First-principles data

When cubic cesium hexaiodostannate (Cs$_2$SnI$_6$) (Fm$\bar{3}$m) is calculated with r2SCAN+D3, the formation energy from the elements is -1.08 eV/atom.
When rhombohedral Ce$_{15}$B$_8$N$_{25}$ (R$\bar{3}$c) is calculated with BLYP, the formation energy from the elements is -1.39 eV/atom.
When AlB2-type lutetium diboride is calculated with r2SCAN+D3, the formation energy from the elements is -0.80 eV/atom.
We ran revPBE on Ba2ZnWO6 (Fm-3m) and found that its formation energy from the elements is -2.28 eV/atom.
When vacancy-ordered double perovskite cesium hexabromostannate is calculated with r2SCANh, the formation energy from the elements is -1.47 eV/atom.
We ran r2SCAN+D4 on CrB-type niobium monoboride and found that its formation energy from the elements is -0.89 eV/atom.
When monoclinic tricalcium tungstate (Ca$_3$WO$_6$) (P2$_1$/c) is calculated with PET-OMATPES (a learned potential that was trained on r2SCAN), at its own relaxed structure and not DFT's, the formation energy from the elements is -3.03 eV/atom. As measured, Ca3WO6 (P21/c) has a formation enthalpy of -2930 kJ/mol (298 K, thermochemical tables).
We ran r2SCAN on L12 FePd$_3$ (Pm$\bar{3}$m) and found that its formation energy from the elements is -0.14 eV/atom. In the lab, it shows a formation enthalpy of -0.1658 eV/atom (high-temperature direct synthesis calorimetry).
We ran HSE06 on olivine-type Mg$_2$GeSe$_4$ and found that its formation energy from the elements is -0.96 eV/atom.
When CdCl2-type manganese chloride is calculated with vdW-DF3-opt2, the formation energy from the elements is -1.23 eV/atom. Experimentally, it has a formation enthalpy of -115.2 kcal/mol (CdCl2 type, 298 K).
We ran revTPSS on sigma-phase Ta$_2$Al and found that its formation energy from the elements is -0.25 eV/atom. Experiment gives it a formation enthalpy of -34.2 kJ/mol (298 K, Knudsen effusion mass spectrometry).
We ran PBE0 on rock-salt NbC (Fm-3m) and found that its formation energy from the elements is -0.66 eV/atom. Experiment gives it a formation enthalpy of -139.8 kJ/mol (NaCl type).